DFT results

GGA-PBE run on HfTi2N3 (I4/mmm), -1.2% biaxial strain in the (100) plane finished: volume = 10.2 A^3/atom
GGA-PBEsol run on tetragonal perovskite lead(II) titanate, +2.4% biaxial strain in the (001) plane, other dimensions held finished: average nearest-neighbour interatomic distance = 2.010 Å, shortest Pb nearest-neighbour distance = 2.506 Å, first-shell Pb bond distance (max.) = 2.861 Å
WC run on Ge3Sn3N8 (Pm) finished: volume = 14.4 A^3/atom
PBE+D3(BJ) run on Mo4S5Se3 (Cm) finished: E_form = -0.88 eV atom⁻¹
LDA run on Al3BAs4 (P-43m, no. 215) finished: Hill-averaged shear modulus G_H = 50.88 GPa, isotropic Young's modulus in the Voigt–Reuss–Hill (VRH) scheme = 127.7 GPa, elastic constant C11 = 135.0 GPa, elastic constant C12 = 62.76 GPa, elastic constant C44 = 64.04 GPa
GGA-PBEsol run on Fe2PtNi (I4/mmm) finished: E_form = -0.16 eV atom⁻¹
LDA run on Ge2N2O (Cmc21), -3.6% biaxial strain in the (100) plane finished: calculated E_g (direct) = 2.929 eV
GGA-PBEsol run on Mn2ZnTe4 (Fd-3m, no. 227) finished: magnetization M = 1.12 μB/atom
PET-OMat-S (machine-learned potential) run on HgZn5Te6 (P3m1, no. 156) finished: E_form = -0.41 eV atom⁻¹
PET-MAD-S 1.6 (machine-learned potential) run on AlGa2As3 (I-4m2, no. 119) finished: volume = 22.9 A^3/atom
GGA-PBE run on Au2TiMoO6 (P4/mmm), on the lattice of Ag2TiMoO6 (remark: doubtful) finished: electronic DOS in a window of about ±0.2 eV centered on the Fermi energy = 0.221 states/eV per atom
PET-OMat-S (machine-learned potential) run on Ga3AlN4 (Pm, no. 6) finished: volume = 11.5 A^3/atom
PET-OMat-S (machine-learned potential) run on ScCd2 (I41/amd) finished: Hill-averaged shear modulus G_H = 18.63 GPa, isotropic Young's modulus in the Voigt–Reuss–Hill (VRH) scheme = 50.48 GPa, elastic constant C11 = 78.38 GPa, elastic constant C12 = 51.48 GPa, elastic constant C13 = 51.17 GPa, elastic constant C33 = 62.44 GPa
LDA run on Pd2Co2Fe3 (R3m, no. 160), -3.6% uniaxial strain along [0001] finished: maximum site-projected spin moment = 2.504 μ_B, tension-positive uniaxial stress = -10.76 GPa
r²SCAN run on NbSnSr2O6 (P4/mmm, no. 123) finished: volume = 13.4 A^3/atom
MACE-MPA-0 (machine-learned potential) run on Th2PO2I (P4mm, no. 99) finished: compression modulus = 33 GPa
PBE+D3(BJ) run on In2Ga6Te3Se5 (P3m1), at 0.5 GPa finished: volume = 27.2 A^3/atom
MACE-MPA-0 (machine-learned potential) run on PtNi7Si8 (Cm), at 7.5 GPa finished: volume = 12.0 A^3/atom
r²SCAN run on TlNiKF6 (Imma, no. 74) finished: magnetization M = 0.00 μB/atom
GGA-PBEsol run on TiBaTe3 (P63/mmc, no. 194), -2% biaxial strain in the (0001) plane finished: calculated band gap = 0.00 eV
LDA run on LiSbO2 (Pmma, no. 51), +1% biaxial strain in the (001) plane (remark: doubtful: it relaxed to a cell whose proportions differ from the given one's by over 8%) finished: strain energy per atom = 1.561 meV atom⁻¹, ⟨σ_∥⟩ (tension positive) = 1.976 GPa
GGA-PBEsol run on SnSiS2Se2 (C2, no. 5), +1.5% biaxial strain in the (001) plane finished: strain energy per atom = 1.321 meV atom⁻¹, ⟨σ_∥⟩ (tension positive) = 0.530 GPa
GGA-PBEsol run on VTaO5 (I4mm, no. 107) finished: volume = 17.0 A^3/atom; vs measured: VTaO5 (Pnma): volume = 16.19 Å³/atom (diffraction)
PW91 run on MgZnCl4, sheet finished: electron affinity = 3.55 eV